Ba1 O6 Pb1 Sn2 [Amm2]; HSE06@PBE; calculated E_gap: 2.65 eV
rutile SnO2, +3% (001) biaxial strain; MS2; lowest zone-centre optic mode frequency (negative when imaginary): 138.1 cm⁻¹
Mo1 S2, isolated sheet, uniaxial ε = -0.5% along the shortest lattice translation; Stillinger-Weber (force field) (remark: without LO-TO splitting); ω_max(Γ): 505 cm⁻¹
Lu1 Ta1 Y1 Zr1 [Pmm2]; PW91; D(E) averaged from about 0.2 eV below to about 0.2 eV above EF: 1.067 states/eV per atom; avg. Fermi velocity vF: 2.405 10⁵ m/s
Ba2 Nb1 O6 Ti1 [P4/mmm], +1% [100] uniaxial strain; PBE; volume per atom: 13.7 Å^3/atom
Sb2 Sn1 Te4, isolated sheet, +6% in-plane uniaxial strain perpendicular to the shortest lattice vector, other dimensions fixed; PBEsol; electron affinity (EA): 4.83 eV
ordered Hf0.75Ti0.25S2 [P-3m1]; PBE+rVV10L (remark: doubtful); electron band mass: 1.16 m₀
thortveitite-type Mn2V2O7, +1.2% [010] uniaxial strain; PBE (remark: doubtful: the gap is so narrow that the bands may be crossed or inverted); calculated E_gap: 0.04 eV [experimental value: unstrained Mn2V2O7 (beta, monoclinic thortveitite-like, C2/m): band gap = 1.75 eV (powder, UV-vis diffuse reflectance)]
WO3 [Pm-3m], -4.5% uniaxial strain along [001], other dimensions held; vdW-DF-cx (remark: doubtful); directionally averaged hole effective mass (harmonic mean): 1.624 m₀
Ni5 Pd2 Pt1 [Cmmm]; MACE-MPA-0 (machine-learned potential); volume per atom: 12.8 Å^3/atom
Bi1 Ge1 Sb1 Te4 [I-4m2]; SevenNet-0 (machine-learned potential); lowest zone-centre optic mode frequency (negative when imaginary): -73.36 cm⁻¹
InGaN2 [P3m1]; MS2; calculated E_gap: 0.34 eV [experimental value: In0.5Ga0.5N (alloy, wurtzite, P63mc): band gap = 1.75 eV (film, 295 K, optical absorption)]
TiNi [P-6m2]; AM05; D(E) averaged from about 0.2 eV below to about 0.2 eV above EF: 1.353 states/eV per atom; avg. Fermi velocity vF: 2.193 10⁵ m/s
Cd1 Mn1 O3 [I4/mcm]; PBEsol+U; net magnetization: 0.00 μB/atom
L21 ZnCo2Ge, constrained to the FeCo2Ge lattice; WC; net magnetization: 0.00 μB/atom
C2 Sc1 Ta1 [P4/mmm]; PET-OMAD-S (machine-learned potential); volume per atom: 11.3 Å^3/atom